Simulation summary

With r2SCAN, we obtain for orthorhombic Na₃Cu₄S₄ [No. 55] an E_f of -0.76 eV per atom. With r2SCAN, we obtain for cubic Ca₃Ir₃Si₈ [No. 216] an E_f of -0.61 eV per atom. With r2SCAN, we obtain for rhombohedral Nb₂Cr₃Mn [No. 166] an E_f of 0.12 eV per atom. Calculations on orthorhombic NbVB₃ [No. 63] with r2SCAN yield an E_f of -0.82 eV per atom. Calculations on monoclinic VMn₆Ga₃ [No. 11] with r2SCAN yield an E_f of -0.19 eV per atom. Calculations on orthorhombic Cr₂RuRh [No. 59] with r2SCAN yield an E_f of -0.02 eV per atom. Calculations on rhombohedral Ba₃Sr₂ [No. 166] with r2SCAN yield an E_f of 0.00 eV per atom. Calculations on La2Pd3AgGa4 [P-4m2] with r2SCAN yield an E_f of -0.76 eV per atom. With r²SCAN+U+rVV10, we obtain for tetragonal LiTlFeBr₄ [No. 82] an E_f of -1.07 eV per atom. With r²SCAN+U+rVV10, we obtain for monoclinic Cs₂RbTiCl₆ [No. 12] an E_f of -2.18 eV per atom. With r2SCAN, we obtain for monoclinic Rh₄Sn₃Te [No. 6] an E_f of -0.50 eV per atom. Calculations on orthorhombic Ce₃Pt₃InSn₂ [No. 38] with r2SCAN yield an E_f of -1.11 eV per atom. With r2SCAN, we obtain for MgAuZn4 [F-43m] an E_f of -0.16 eV per atom. Calculations on C15H10ClFO3S [P-1] with r²SCAN+rVV10 yield an E_f of -0.23 eV per atom. Calculations on tetragonal Mg₄HfAg₅ [No. 123] with r2SCAN yield an E_f of -0.15 eV per atom. With r2SCAN, we obtain for orthorhombic LaZr₂Sn [No. 63] an E_f of -0.51 eV per atom. Calculations on Rb4HI3 [P2/c] with r²SCAN+rVV10 yield an E_f of -1.31 eV per atom. With r²SCAN+rVV10, we obtain for monoclinic Cs₃NaSb₂ [No. 15] an E_f of -0.57 eV per atom. With r²SCAN+U, we obtain for triclinic SrLaCuOsO₆ [No. 1] an E_f of -2.28 eV per atom. Calculations on tetragonal Y₂ScPd₉ [No. 123] with r2SCAN yield an E_f of -0.87 eV per atom. Calculations on monoclinic Sr₂CoMoO₆ [No. 12] with r²SCAN+U yield an E_f of -2.50 eV per atom. As measured, Sr2CoMoO6 (I4/m) has a formation enthalpy of -2423 kJ/mol (powder, 298.15 K, drop solution calorimetry). Calculations on tetragonal BaAuInAl₂ [No. 107] with r2SCAN yield an E_f of -0.54 eV per atom. Calculations on orthorhombic Sr₂Pt₅Cu₅ [No. 47] with r2SCAN yield an E_f of -0.54 eV per atom. Calculations on CaNiO3 [I4/mcm] with r²SCAN+U yield an E_f of -1.74 eV per atom.